The (210) surface of MnCoP in Pnma was studied in the study of adsorption in BEEF-vdW (on RPBE's structures), where its BEEF-vdW ensemble uncertainty in the O adsorption energy equals 0.30 eV.
Within r²SCAN, against HSE06's band edges, W on Ta's site in Li5TaO5 in C2/m is found to have a photon energy ħω_max at the maximum of the defect emission band of 2.69 eV and a classical capture barrier of 1.71 eV.
CdInSbTe in R3m was studied in G₀W₀@r²SCAN, where its calculated electronic energy gap Eg in the G0W0 approximation equals 0.79 eV.
Within r²SCAN+U, A-site-ordered spinel LiInCr₄S₈ is found to have an enthalpy of formation of -0.99 eV/atom.
Within DD-r²SCANH with spin-orbit coupling, Ba3In2O6 in I4/mmm is found to have a calculated band gap of 2.96 eV. In experiments on it, the band gap is 2.8 eV (tetragonal, powder).
ScHf₅N₅ in C2/m was studied in DFT (LDA), where its bulk elastic modulus equals 256 GPa.
GdMg2Rh in Cmcm was studied in DFT (r2SCAN), where its bulk elastic modulus equals 65 GPa.
Interstitial N (Nᵢ) in Ba₂Pd₃In₅ in Ibam was studied in DFT (r2SCAN), where its interstitial nitrogen binding energy equals -0.71 eV, its partial atomic volume of a single added N atom equals 13.4 Å^3 and its change in total magnetization of the cell upon insertion of one N atom equals 0.00 μ_B.
Within DFT-PBEsol, Sc₅Te₄ in I4/m is found to have a density ρ of 5.20 g/cm^3, an energy above the convex hull of competing phases of 75 meV per atom and a Fermi-level density of states of 1.09 per eV per atom.
a (110)-oriented A15 V₃Ir surface was studied in r²SCAN+rVV10, where its workfunction equals 4.23 eV.
Within DFT (r2SCAN), Ta₂Fe₃Ga in P6₃/mmc is found to have a maximum magnetic moment on an individual atom of 2.24 μ_B, a saturation magnetisation μ_0M_s of 0.00 T, a magnitude of the spin polarisation of the Fermi-level density of states of 0.00 % and a lowest energy among non-FM spin configurations, referenced to FM of -21 meV per magnetic atom.
The (010) surface of MoRu6Ga5 in Cmmm was studied in RPBE, where its RPBE ΔE_ads(*H) equals -0.22 eV, its RPBE ΔE_ads(*S) equals -1.256 eV and its RPBE adsorption energy difference E_ads(H) − E_ads(S) equals 1.03 eV.
Within r²SCAN+rVV10 for the defects, against the other code's G0W0 band edges, gamma-GaSe is found to have a p-type Fermi-level pinning energy relative to the G₀W₀ valence band maximum of -0.26 eV and an n-type doping limit below the G0W0 CBM of -0.28 eV.
Within hybrid DFT (HSE06), zinc-blende CdS in F4̄3m is found to have a calculated band gap of 2.14 eV. As measured, it has a band gap of 2.42 eV (sphalerite, 298 K).
Within DFT (r2SCAN), V12RhGe3 in Fm-3 is found to have a density ρ of 7.30 g/cm^3, an energy above the convex hull of competing phases of 5 meV per atom, a cohesive energy (E_coh) of 4.95 eV/atom and a Fermi-level density of states of 1.12 per eV per atom.
ReBe16Sn15As32 in P-4 was studied in DFT (r2SCAN), where its V/N equals 22.1 A^3/atom.
Fe4Ni15As in C2/m was studied in DFT (r2SCAN), where its bulk elastic modulus equals 207 GPa.
a (201)-oriented Nb₆RhAu surface in Pm3̄ was studied in DFT (r2SCAN), where its workfunction equals 4.06 eV.
Within RPA, on RPBE's structures, a (101̄0)-oriented HfReSi surface in P6̄2m is found to have a RPA adsorption energy of CO of -2.52 eV.
Ti₅Ga₃ in P6₃/mcm was studied in r²SCAN+rVV10, where its shear elastic modulus equals 88 GPa and its Young's modulus equals 216 GPa.
A Zr-on-Er substitution (Zr(Er)) in ErBiO₃ in Ibca was studied in the study of a defect in HSE06 (with r²SCAN's lattice and size correction) (remark: 4f levels left out), where its HSE06 donor transition level of the dopant below the conduction-band minimum equals 0.80 eV, its HSE06 acceptor ionisation energy of the defect, measured from the top of the valence band equals 2.38 eV and its distance of the deepest charge transition level from the closer band edge, calculated with HSE06 equals 0.80 eV.
ScInS₃ in I4₁/amd was studied in r²SCAN+rVV10, where its density ρ equals 3.68 g/cm^3, its energy above the convex hull of competing phases equals 34 meV per atom and its cohesive energy (E_coh) equals 4.68 eV/atom.
Within DFT (r2SCAN), K₃Mn₂O₈ in R3̄m is found to have an enthalpy of formation of -1.73 eV/atom.
Within r²SCAN+rVV10, a (110)-oriented ordered Mg₀.₂₅Cd₀.₅Zn₀.₂₅Se surface in I4̄2m is found to have a surface energy per unit area of 0.53 J/m^2.